monoclinic Ba2ZnBiN in P2_1/m, #11
functional: r2SCAN+rVV10
V/N: 32 A^3/atom

rhombohedral CaIn2S4 in R-3m, #166
functional: hybrid DFT (HSE06)
V/N: 27 A^3/atom
lab value: CaIn2S4 (Fd-3m): volume 22.33 Å³/atom (diffraction)

RaMn2OsO6 in P1
functional: DFT (r2SCAN)
V/N: 15 A^3/atom

Rb3Mo2NBr6 in I4/mmm
functional: r2SCAN+U+rVV10
V/N: 32 A^3/atom

rhombohedral Li3ScO3 in R-3c, #167
functional: DFT (r2SCAN)
V/N: 10 A^3/atom

orthorhombic CsCo2S3 in Cmcm, #63
functional: DFT (r2SCAN)
V/N: 25 A^3/atom

YCuZnAs2 in P3m1
functional: DFT (r2SCAN)
V/N: 19 A^3/atom

tetragonal Li11Sm2Rh3 in P4/mmm, #123
functional: DFT (r2SCAN)
V/N: 20 A^3/atom

GaCr4Se8 in Imm2
functional: DFT (PBE)
V/N: 22 A^3/atom

Li2TcO3 in C2/m
functional: DFT (r2SCAN)
V/N: 9 A^3/atom

orthorhombic YAu2 in Imma, #74, non-spin-polarized
functional: DFT (PBE)
V/N: 22 A^3/atom

double perovskite La2MgMnO6
functional: r2SCAN+U
V/N: 12 A^3/atom

Ba2ThZrO6 in Fm-3m
functional: hybrid DFT (HSE06)
V/N: 17 A^3/atom

hexagonal ThV2O7 in P6_3/mmc, #194
functional: DFT (r2SCAN)
V/N: 23 A^3/atom
lab value: ThV2O7 (Pna21): volume 14.23 Å³/atom (293 K, diffraction)

tetragonal Sc2Co2Sn in P4/mbm, #127, non-spin-polarized
functional: DFT (r2SCAN)
V/N: 17 A^3/atom

Zr2NH in P3m1
functional: DFT (r2SCAN)
V/N: 13 A^3/atom

cubic GeV4S8
functional: DFT (r2SCAN)
V/N: 18 A^3/atom

hexagonal VMoC2 in P6_3/mmc, #194
functional: DFT (r2SCAN)
V/N: 10 A^3/atom

orthorhombic Cs2CdI4 in C222_1, #20
functional: r2SCAN+rVV10
V/N: 48 A^3/atom
lab value: Cs2CdI4 (P21/m): volume 48.51 Å³/atom (diffraction)

monoclinic Ac3SiBi2 in C2/m, #12
functional: DFT (r2SCAN)
V/N: 38 A^3/atom

Fe3TiO6 in Cm
functional: r2SCAN+U
V/N: 11 A^3/atom

tetragonal K2Ga3 in I4/mmm, #139
functional: DFT (r2SCAN)
V/N: 27 A^3/atom

monoclinic LuBi(BO3)2 in P2_1, #4
functional: DFT (r2SCAN)
V/N: 12 A^3/atom

monoclinic Co2NiB3 in P2_1/m, #11
functional: DFT (PBE)
V/N: 8 A^3/atom